trigonal platinum thallium fluoride PtTl₂F₆ (P3̄m1) was studied in BEEF-vdW, where its lowest zone-center optical phonon frequency (negative if imaginary) equals 25.58 cm^-1.

Within DD-r²SCANH, tetragonal Co2 Ge1 Nb2 Si1 (P4̄m2) (uniaxial strain ε = -1.2% along [001]) is found to have a theoretical smallest valence-to-conduction band gap at the same k-point of 1.696 eV.

Within SevenNet-l3i5 (machine-learned potential), NbSe2 (C2/m) (remark: doubtful: it includes the strain energy of another functional's geometry) is found to have an E_f of -0.80 eV/atom.

Within PBEsol, orthorhombic MnFePt₂Ni₄ intermetallic (Pmm2) is found to have a cell volume per atom of 12.1 Å³/atom.

trigonal Pt3 S4 Se4 Sn1 (P3m1) (at 2 gigapascals) was studied in PBEsol, where its theoretical E_gap equals 0.00 eV.

Cd3Mg2Te5 (R3m) was studied in r2SCAN, where its volumetric mass density equals 4.908 g/cm³, its avg. NN distance rNN equals 2.817 Å, its a-axis lattice constant equals 4.612 Å, its unit-cell edge length c equals 56.40 Å and its ⟨dNN⟩ (Mg site, 4-fold coordination) equals 2.805 Å.

Within LDA, MoCo2Pt (I4/mmm) (at 5 GPa) is found to have a DOS within ~0.4 eV of EF of 1.231 states/eV per atom and a maximum atom-resolved spin moment of 0.485 μB.

MnGe4Se5 (I4) was studied in PBEsol (remark: not the ground state), where its E_f equals -0.24 eV/atom.

PbSiO3 (P2/c) was studied in PBEsol, where its E_f equals -2.22 eV/atom. Experimentally, it has a formation enthalpy of -273.83 kcal/mol (alamosite).

Within r2SCAN, wolframite-type zinc tungsten oxide (-1% (010) biaxial strain) is found to have a cell volume per atom of 10.9 Å³/atom. Experiment gives unstrained ZnWO4 (P2/c) a volume of 11.07 Å³/atom (293 K, diffraction).

orthorhombic magnesium molybdenum tungsten nitride Mg₄Mo₃WN₈ (Imm2) (-3% (001) biaxial strain) was studied in PBEsol, where its effective mass of electrons equals 0.56 m₀.

Within HSE06, trigonal Al1 Ga2 N2 P1 (P3m1) (at 15 gigapascals) is found to have a theoretical E_gap of 0.00 eV.

Within r2SCAN, monoclinic indium pyrosilicate (C2/m) (uniaxial strain ε = -0.8% along [001]) is found to have an effective mass of electrons of 0.38 m₀.

Within r2SCAN, hexagonal cerium cobalt boride CeCo₃B₂ (P6/mmm) ((0001) in-plane biaxial strain of +3%, no out-of-plane cell relaxation) is found to have a DOS within ~0.2 eV of EF of 0.583 states/eV per atom, a ΔE vs. the undeformed cell of 27.86 meV/atom and a direction-averaged in-plane stress σip (positive for tension) of 13.13 GPa.

cubic Al3 Ga1 Nb4 Ru4 Ti4 (P4̄3m) was studied in revTPSS, where its DOS within ~0.4 eV of EF equals 0.914 states/eV per atom, its spin polarization near the Fermi level equals 42.16 % and its maximum atom-resolved spin moment equals 1.030 μB.

triclinic C₄H₈N₃O₄As (P1) was studied in LDA (remark: doubtful), where its hole effective mass (harmonic mean over directions) equals 4.511 m₀.

Within HSE06, tetragonal Ni1 Os2 Pd1 Sn4 Ta4 (I4̄) (+3% (001) biaxial strain) is found to have a theoretical smallest valence-to-conduction band gap at the same k-point of 1.234 eV, a ΔE vs. the undeformed cell of 29.62 meV/atom and a direction-averaged in-plane stress σip (positive for tension) of 7.975 GPa.

Within TPSS, D022 NbPd₃ (I4/mmm) (at 2 gigapascals) is found to have a theoretical E_gap of 0.00 eV.

Within HSE06, Cs2CaZn2S4 (C2/m) (-1% uniaxial strain along [010]) is found to have an a-axis lattice constant of 15.63 Å, a lattice constant b of 4.021 Å, a unit-cell edge length c of 8.114 Å, a volumetric mass density of 3.877 g/cm³, an avg. NN distance rNN of 2.646 Å and a smallest first-neighbour distance of zinc of 2.287 Å.

hexagonal indium monobismuthide (P6̄m2) (uniaxial strain ε = +2% along [0001]) was studied in r²SCAN+D3(BJ) (remark: doubtful: the k-mesh, or the interpolation on it, may be too coarse), where its DOS within ~0.2 eV of EF equals 0.498 states/eV per atom, its ΔE vs. the undeformed cell equals 0.773 meV/atom and its longitudinal stress in uniaxial tension (+) or compression (−) equals 1.426 GPa.

CaFeNiSi2 (F222) was studied in r²SCAN+rVV10, where its cell volume per atom equals 14.9 Å³/atom.

rhombohedral C8 Mo1 Si6 Ti1 (R3m) (at 15 gigapascals) was studied in PBEsol, where its DOS within ~0.4 eV of EF equals 0.142 states/eV per atom.

monoclinic rubidium potassium copper arsenide RbKCuAs (P2₁/m) was studied in HSE06, where its E_f equals -0.42 eV/atom.

Within LDA, anti-CdCl2-type dicesium oxide (+3% (0001) biaxial strain) is found to have an average electronic part of the relative permittivity of 4.621, an orientationally averaged refractive index in the long-wavelength limit of 2.150 and a lowest zone-center optical phonon frequency (negative if imaginary) of 54.21 cm^-1.

Within LDA, HfMo3S6Te2 (P3m1) is found to have a DOS within ~0.4 eV of EF of 0.175 states/eV per atom.

Within PET-MAD-S 1.6 (machine-learned potential), monoclinic As3 B1 In4 Sb2 (Cm) (+2% (001) biaxial strain) is found to have a cell volume per atom of 27.8 Å³/atom.

Within vdW-DF-cx, tetragonal ordered Sr₀.₂₅Ca₀.₇₅Mg (P4/mmm) is found to have a C33 of 35.39 GPa, a C44 of 23.60 GPa, a polycrystalline Poisson's ratio ν (Hill average) of 0.235, an isotropic aggregate VP of 4.745 km s⁻¹, a transverse sound velocity vt of the polycrystalline aggregate of 2.792 km s⁻¹ and a θD from the mean sound velocity of 290.8 K.

tetragonal magnesium lanthanum iridium germanide MgLaIrGe₂ (I4̄m2) (uniaxial strain ε = +3.6% along [001]) was studied in WC, where its theoretical E_gap equals 0.00 eV.

monoclinic zirconium platinum sulfide ZrPt₂S₆ (C2/m) (under uniaxial strain of -1.5% in the [010] direction, other dimensions fixed) was studied in CAM-B3LYP, where its theoretical smallest valence-to-conduction band gap at the same k-point equals 4.742 eV.

Within PBEsol+D3(BJ), Cd3Hg3S4Te2 (P3m1) (remark: doubtful: it includes the strain energy of another functional's geometry) is found to have an E_f of -0.32 eV/atom.

C4H12Br4FeP (F-43m) was studied in rVV10, where its effective mass of electrons equals 8.15 m₀.

Within HSE06, scheelite LuNbO4 (I41/a) (+0.8% biaxial strain in the (001) plane) is found to have a theoretical smallest valence-to-conduction band gap at the same k-point of 5.564 eV, a ΔE vs. the undeformed cell of 1.588 meV/atom and a direction-averaged in-plane stress σip (positive for tension) of 2.799 GPa.